Computed values

r²SCAN run on ZrPtSi in Pnma, +3.6% uniaxial strain along [100] finished: lattice parameter a = 6.871 Å, b = 3.860 Å, cell length c = 7.515 Å, D_calc = 10.48 g/cc, mean NN distance = 2.568 Å, shortest Pt–X distance (X in the first shell) = 2.460 Å; vs experiment: ZrPtSi (Pnma): a = 6.597, b = 3.902, c = 7.539 Å (quoted from experiment, on the paper's own axes)
r2SCAN+D3(BJ) run on Re1 S6 Se2 Ta3 in Imm2, +1.5% biaxial strain parallel to (010) finished: lattice parameter a = 3.343 Å, b = 24.80 Å, cell length c = 5.786 Å, D_calc = 7.475 g/cc, mean NN distance = 2.463 Å, shortest Ta–X distance (X in the first shell) = 2.454 Å
HSE run on S3 Sr1 in Aea2 finished: lattice parameter a = 6.985 Å, b = 8.078 Å, cell length c = 7.210 Å, D_calc = 3.001 g/cc, mean NN distance = 2.295 Å, shortest Sr–X distance (X in the first shell) = 3.008 Å
r²SCAN run on Cu1 Pd1 Sn4 in P4/mmm finished: lattice parameter a = 4.577 Å, cell length c = 6.413 Å, D_calc = 7.971 g/cc, mean NN distance = 2.787 Å, shortest Pd–X distance (X in the first shell) = 2.804 Å, longest Pd–X distance (X = first-shell neighbor) = 2.804 Å
r²SCAN run on infinite-layer SrCuO2 in P4/mmm, +1.5% uniaxial strain along [001] finished: lattice parameter a = 3.899 Å, cell length c = 3.500 Å, D_calc = 5.715 g/cc, mean NN distance = 2.117 Å, shortest O–X distance (X in the first shell) = 1.950 Å, longest O–X distance (X = first-shell neighbor) = 1.950 Å; vs experiment: SrCuO2 (P4/mmm): a = 3.925 Å (synthesised at high pressure and temperature); unstrained SrCuO2 (Cmcm): density = 5.32 g/cm³ (single crystal, X-ray density)
r2SCAN+D3(BJ) run on Hf2 Se8 Ti1 Zr1 in P2, -1.6% biaxial strain parallel to (100) finished: lattice parameter a = 6.190 Å, b = 7.304 Å, cell length c = 6.318 Å, D_calc = 6.556 g/cc, mean NN distance = 2.600 Å, shortest Ti–X distance (X in the first shell) = 2.560 Å
HSE run on cubic perovskite KMnCl3, -2% biaxial strain parallel to (111) finished: lattice parameter a = 5.004 Å, D_calc = 2.659 g/cc, mean NN distance = 2.700 Å, shortest Cl–X distance (X in the first shell) = 2.502 Å, longest Cl–X distance (X = first-shell neighbor) = 2.502 Å, out-of-plane strain normal to (111) = 1.777 %; vs experiment: unstrained KMnCl3 (tetragonal perovskite): density = 2.67 g/cm³ (flotation in toluene)
r²SCAN run on Cr8Ru in I4/mmm finished: lattice parameter a = 8.549 Å, cell length c = 2.845 Å, D_calc = 8.258 g/cc, mean NN distance = 2.411 Å, shortest Ru–X distance (X in the first shell) = 2.529 Å, longest Ru–X distance (X = first-shell neighbor) = 2.866 Å
HSE run on Ag2CdSiS3Te in Cm finished: lattice parameter a = 8.254 Å, b = 7.975 Å, cell length c = 7.163 Å, D_calc = 4.919 g/cc, mean NN distance = 2.344 Å, lattice angle β of the conventional cell = 123.8 degrees
r²SCAN run on Ag1 Cu6 Ni2 Sn3 in Imm2, pressurized to 20 GPa finished: lattice parameter a = 3.747 Å, b = 3.747 Å, cell length c = 21.67 Å, D_calc = 10.51 g/cc, mean NN distance = 2.574 Å, shortest Ag–X distance (X in the first shell) = 2.650 Å
r²SCAN run on Cd1 Cu2 Sc4 Zn1 in R-3m, -1.5% biaxial strain parallel to (0001) finished: lattice parameter a = 4.648 Å, cell length c = 23.36 Å, D_calc = 5.525 g/cc, mean NN distance = 2.824 Å, shortest Cd–X distance (X in the first shell) = 2.895 Å, longest Cd–X distance (X = first-shell neighbor) = 3.305 Å
GGA-PBEsol run on SmSF in P4/nmm, at 8 GPa finished: lattice parameter a = 3.760 Å, cell length c = 6.675 Å, D_calc = 7.090 g/cc, mean NN distance = 2.535 Å, shortest Sm–X distance (X in the first shell) = 2.419 Å, longest Sm–X distance (X = first-shell neighbor) = 2.419 Å; vs experiment: SmSF (P4/nmm) at ambient pressure: a = 3.876 Å (powder X-ray diffraction); SmSF (tetragonal PbFCl type, P4/nmm) at ambient pressure: density = 6.49 g/cm³ (X-ray density)
GGA-PBEsol run on RhCo2Ni in Pmm2 finished: lattice parameter a = 2.551 Å, b = 4.062 Å, cell length c = 4.385 Å, D_calc = 10.21 g/cc, mean NN distance = 2.478 Å, shortest Co–X distance (X in the first shell) = 2.458 Å
r²SCAN run on Ag1 F6 Pt1 in R-3, pressurized to 8 GPa finished: lattice parameter a = 4.873 Å, cell length c = 13.93 Å, D_calc = 7.249 g/cc, mean NN distance = 1.958 Å, shortest Ag–X distance (X in the first shell) = 2.207 Å, longest Ag–X distance (X = first-shell neighbor) = 2.207 Å
r²SCAN run on Ge1 Pt1 in P6_3/mmc finished: lattice parameter a = 3.834 Å, cell length c = 5.384 Å, D_calc = 12.97 g/cc, mean NN distance = 2.590 Å
GGA-PBEsol run on CdMg4S3Te2 in Imm2 finished: lattice parameter a = 4.276 Å, b = 4.282 Å, cell length c = 29.17 Å, D_calc = 3.489 g/cc, mean NN distance = 2.539 Å
r²SCAN run on Ge2 Hf1 Ta2 in P4/mbm, uniaxially strained by +2% along [110] finished: lattice parameter a = 7.003 Å, cell length c = 3.515 Å, D_calc = 13.21 g/cc, mean NN distance = 2.653 Å, shortest Ta–X distance (X in the first shell) = 2.647 Å, longest Ta–X distance (X = first-shell neighbor) = 2.745 Å
r²SCAN run on Bi2WO6 in C2/m finished: lattice parameter a = 16.23 Å, b = 3.818 Å, cell length c = 8.254 Å, D_calc = 9.265 g/cc, mean NN distance = 2.055 Å, lattice angle β of the conventional cell = 102.0 degrees; vs experiment: Bi2WO6 (Pca21): density = 9.5 g/cm³
GGA-PBEsol run on Co6 Ge1 Zn1 in P4/mmm, spin-restricted finished: lattice parameter a = 4.109 Å, cell length c = 5.080 Å, D_calc = 9.517 g/cc, mean NN distance = 2.414 Å
r²SCAN run on Ba2 Cu1 Pt1 Sb2 in P-6m2, -3% biaxial strain parallel to (0001) finished: lattice parameter a = 4.433 Å, cell length c = 10.03 Å, D_calc = 7.556 g/cc, mean NN distance = 2.895 Å, shortest Cu–X distance (X in the first shell) = 2.559 Å, longest Cu–X distance (X = first-shell neighbor) = 2.559 Å
HSE06+D3 run on Sn3SiS4Se4 in P2/m, +1.5% biaxial strain in the (100) plane finished: lattice parameter a = 6.251 Å, b = 3.703 Å, cell length c = 12.75 Å, D_calc = 4.662 g/cc, mean NN distance = 2.521 Å, shortest S–X distance (X in the first shell) = 2.315 Å
GGA-PBEsol run on Al1 As1 In1 P1 in Pmm2, pressurized to 6 GPa finished: lattice parameter a = 3.973 Å, b = 4.001 Å, cell length c = 5.618 Å, D_calc = 4.605 g/cc, mean NN distance = 2.391 Å, shortest P–X distance (X in the first shell) = 2.340 Å
r²SCAN run on IrPd2 in I4/mmm finished: lattice parameter a = 2.756 Å, cell length c = 11.61 Å, D_calc = 15.25 g/cc, mean NN distance = 2.720 Å, shortest Ir–X distance (X in the first shell) = 2.720 Å, longest Ir–X distance (X = first-shell neighbor) = 2.756 Å
HSE run on Al2 As8 Ga5 In1 in C2 finished: lattice parameter a = 8.113 Å, b = 11.46 Å, cell length c = 8.115 Å, D_calc = 4.915 g/cc, mean NN distance = 2.466 Å, lattice angle β of the conventional cell = 90.00 degrees
r²SCAN run on Hg1 Mn4 O5 in I4/m, ferromagnetically ordered finished: lattice parameter a = 7.403 Å, cell length c = 4.329 Å, D_calc = 7.004 g/cc, mean NN distance = 2.086 Å
r²SCAN run on Mg2Zn3Se3Te2 in R3m, at 1 GPa finished: lattice parameter a = 4.186 Å, cell length c = 51.56 Å, D_calc = 4.692 g/cc, mean NN distance = 2.536 Å, average of the 4 shortest interatomic distances from the Mg site = 2.604 Å
r²SCAN run on TaAs in I41md finished: lattice parameter a = 3.438 Å, cell length c = 11.74 Å, D_calc = 12.24 g/cc, mean NN distance = 2.611 Å, shortest Ta–X distance (X in the first shell) = 2.611 Å, longest Ta–X distance (X = first-shell neighbor) = 2.618 Å; vs experiment: a = 3.431, c = 11.625 Å
r²SCAN run on Hg1 Pb3 Sn2 Te6 in C2/m finished: lattice parameter a = 19.91 Å, b = 4.525 Å, cell length c = 8.999 Å, D_calc = 7.678 g/cc, mean NN distance = 3.158 Å, lattice angle β of the conventional cell = 103.1 degrees
r²SCAN run on Al2 Cu4 In1 S4 Sc1 Se4 in C2, -1% biaxial strain parallel to (100) finished: lattice parameter a = 7.937 Å, b = 11.04 Å, cell length c = 7.678 Å, D_calc = 4.503 g/cc, mean NN distance = 2.329 Å, shortest Al–X distance (X in the first shell) = 2.264 Å
HSE run on Ge2SeTe in Cm, +1.5% biaxial strain in the (001) plane finished: lattice parameter a = 7.656 Å, b = 4.119 Å, cell length c = 6.933 Å, D_calc = 5.647 g/cc, mean NN distance = 2.663 Å, shortest Se–X distance (X in the first shell) = 2.596 Å
HSE06+D3 run on N in R-3c finished: lattice parameter a = 9.464 Å, D_calc = 1.105 g/cc, mean NN distance = 1.102 Å, shortest distance between nitrogen and a neighbouring atom = 1.102 Å; vs experiment: N2 (solid): density = 1.032 g/cm³ (8 K)
r²SCAN run on C5 Si3 W2 in Imm2, uniaxially strained by -1.5% along [010] finished: lattice parameter a = 3.165 Å, b = 15.26 Å, cell length c = 4.743 Å, D_calc = 7.425 g/cc, mean NN distance = 1.921 Å, shortest C–X distance (X in the first shell) = 1.891 Å